Computed values

Ni2SbSn (space group P-6m2, hexagonal)
functional: DFT-PBEsol
remark: without LO-TO splitting
highest zone-center phonon frequency: 273 cm⁻¹

O5Ti4 (space group I4/m, tetragonal)
functional: DFT (r2SCAN)
remark: without LO-TO splitting
highest zone-center phonon frequency: 605 cm⁻¹

Bi4As2Se3S (space group Cm)
functional: DFT-PBEsol
remark: without LO-TO splitting
highest zone-center phonon frequency: 264 cm⁻¹

LaPd4Zn (space group Cmmm, orthorhombic), -4.5% equibiaxial strain in (100), other strain components zero
functional: PET-OMat-S (machine-learned potential)
remark: without LO-TO splitting
highest zone-center phonon frequency: 296 cm⁻¹

L12 Ir3Ti (space group Pm-3m, cubic), (111)-plane biaxial strain: +2%
functional: MACE-MPA-0 (machine-learned potential)
remark: without LO-TO splitting
highest zone-center phonon frequency: 180 cm⁻¹

AlCaGaLa (space group F-43m, cubic)
functional: DFT-PBEsol
remark: without LO-TO splitting
highest zone-center phonon frequency: 215 cm⁻¹

Co2NiRu2 (space group P2/m, monoclinic), (001)-plane biaxial strain: -3%
functional: CHGNet 0.3.0 (machine-learned potential)
remark: without LO-TO splitting
highest zone-center phonon frequency: 230 cm⁻¹

marcasite-type ruthenium dinitride
functional: hybrid DFT (HSE06)
remark: without LO-TO splitting
highest zone-center phonon frequency: 1069 cm⁻¹

RbLiMgSe2 (space group I-4m2)
functional: vdW-DF-cx
remark: without LO-TO splitting
highest zone-center phonon frequency: 388 cm⁻¹

1T-vanadium(IV) sulfide (space group P-3m1, trigonal), sheared by +2.25% between the [11-20] and [0001] axes
functional: HSE06+D3(BJ)
remark: without LO-TO splitting
highest zone-center phonon frequency: 443 cm⁻¹
lab value: unstrained VS2 (P-3m1): highest zone-centre phonon 390 cm⁻¹ (powder, 5 K, far-infrared absorption in a CsI pellet)

Cd5S4Se2Zn (space group P3m1, trigonal)
functional: Stillinger-Weber (force field)
remark: without LO-TO splitting
highest zone-center phonon frequency: 437 cm⁻¹

HfNb3C2P2 (space group P3m1)
functional: DFT (r2SCAN)
remark: without LO-TO splitting
highest zone-center phonon frequency: 596 cm⁻¹

Ni3In2Bi (space group P-6m2)
functional: HISS
remark: without LO-TO splitting
highest zone-center phonon frequency: 244 cm⁻¹

ordered Ga0.8Al0.2Sb (space group Imm2, orthorhombic), sheared by +4.5% between the [001] and [010] axes
functional: DFT-PBEsol
remark: without LO-TO splitting
highest zone-center phonon frequency: 315 cm⁻¹

GaZn2Zr (space group I4/mmm, tetragonal), in the ZrGaAl2 lattice
functional: hybrid DFT (HSE06)
remark: without LO-TO splitting
highest zone-center phonon frequency: 236 cm⁻¹

In2MgSr (space group Fm-3m, cubic)
functional: DFT-PBEsol
remark: without LO-TO splitting
highest zone-center phonon frequency: 150 cm⁻¹

Co2Ge2Zr (space group I4/mmm, tetragonal)
functional: DFT (r2SCAN)
remark: without LO-TO splitting
highest zone-center phonon frequency: 332 cm⁻¹

IrLiSSe (space group R3m, rhombohedral)
functional: vdW-DF2
remark: without LO-TO splitting
highest zone-center phonon frequency: 553 cm⁻¹

As5B2Ga2In (space group R3m, rhombohedral), under 6 GPa
functional: PET-OMat-S (machine-learned potential)
remark: without LO-TO splitting
highest zone-center phonon frequency: 646 cm⁻¹

B2CrW (space group Amm2, orthorhombic)
functional: DFT-PBEsol
remark: without LO-TO splitting
highest zone-center phonon frequency: 781 cm⁻¹

CuHfZr2 (space group P4/mmm, tetragonal), (001)-plane biaxial strain: +1.6%
functional: DFT (r2SCAN)
remark: without LO-TO splitting
highest zone-center phonon frequency: 174 cm⁻¹

BrCoO6Sr (space group P312, trigonal), in the SrCoO6I lattice
functional: DFT-PBEsol
remark: without LO-TO splitting
highest zone-center phonon frequency: 670 cm⁻¹

SnGeSi (space group C2/m), -1.6% biaxial strain in the (100) plane
functional: PET-OMAD-S (machine-learned potential)
remark: without LO-TO splitting
highest zone-center phonon frequency: 449 cm⁻¹

MgO6TeTi (space group P312, trigonal)
functional: DFT (r2SCAN)
remark: without LO-TO splitting
highest zone-center phonon frequency: 687 cm⁻¹